- ordered In0.375Ga0.625Te0.375Se0.625 in P3m1, trigonal, +1.5% biaxial strain in the (0001) plane: PET-OMat-S+D3(BJ) (machine-learned potential) V/N 28.8 A^3/atom
- CoCuAl5 in Cm, +1.2% uniaxial strain along [010]: MACE-MPA-0 (machine-learned potential) E_strained − E_unstrained 0.829 meV/atom, stress along the uniaxial loading direction (positive for tension) 1.488 GPa
- Ta2O5 in Cmmm, orthorhombic: DFT (PBE) (remark: without LO-TO splitting) highest-frequency Γ mode without LO–TO splitting 833 cm^-1
- Ge5Si in Imm2, orthorhombic: DFT (r2SCAN) mh* (harmonic average over directions) 0.095 m0
- NbMo2N3 in P-6, hexagonal, -1.5% uniaxial strain along [0001]: DFT (r2SCAN) a-axis lattice constant 5.168 Å, unit-cell parameter c 2.847 Å, ρ_calc 8.241 g/cm^3, mean nearest-neighbor separation 2.038 Å, shortest N nearest-neighbour distance 1.983 Å, longest N bond length in the first coordination shell 2.154 Å
- ordered AlSe0.75S0.25 in P3m1, trigonal, -1.5% biaxial strain in the (0001) plane, other dimensions held: PBEsol+D3 E_strained − E_unstrained 4.319 meV/atom, average in-plane stress (tensile positive) -2.038 GPa
- SnNa2O3 in Cmcm, orthorhombic: DFT (PBEsol) static dielectric constant ε0 13.5
- ordered Sn0.5Si0.5O2 in Cmmm, orthorhombic: GW (G₀W₀@PBE) calculated minimum direct band gap 3.731 eV
- NbTiO4 in Cmmm, orthorhombic, +2% biaxial strain in the (001) plane: DFT (PBEsol) density of states within about 0.2 eV of the Fermi energy 0.504 states/eV per atom, E_strained − E_unstrained 9.735 meV/atom, average in-plane stress (tensile positive) 7.225 GPa
- Sc4AlN5 in C2/m, -2% biaxial strain in the (010) plane: DFT (PBE) a-axis lattice constant 10.19 Å, b-axis lattice constant 3.170 Å, unit-cell parameter c 7.538 Å, ρ_calc 4.321 g/cm^3, mean nearest-neighbor separation 2.156 Å, shortest Sc nearest-neighbour distance 2.173 Å
- VTi2HfO8 in Pm, monoclinic, +0.8% uniaxial strain along [100]: DFT (PBEsol) (remark: doubtful: the gap is so narrow that the bands may be crossed or inverted) calculated Eg 0.11 eV
- MnRh in Pm-3m, -2% biaxial strain in the (001) plane: revPBE V/N 14.1 A^3/atom [observed: unstrained MnRh (Pm-3m): volume = 14.20 Å³/atom (diffraction)]